DFT results

crystal, symmetry, functional, result, measured
monoclinic SnCu₂S₃, -, revPBE, a-axis length 6.770 angstrom; lattice parameter b 11.726 angstrom; unit cell dimension c 6.799 angstrom; unit cell parameter beta 109.71 °, "a = 6.65, b = 11.53, c = 6.66 Å (powder, on the paper's own axes)"
Ti2AlN, P63/mmc, revPBE+D3, P-wave velocity 8.87 km/s; shear-wave speed 5.49 km/s; θ_Debye 775 K, "longitudinal speed of sound 8.553 km/s (polycrystal, resonant ultrasound spectroscopy), transverse speed of sound 5.1 km/s (polycrystal, ultrasonic pulse echo), Debye temperature 730 K (polycrystal, from elastic constants, ultrasonic pulse echo)"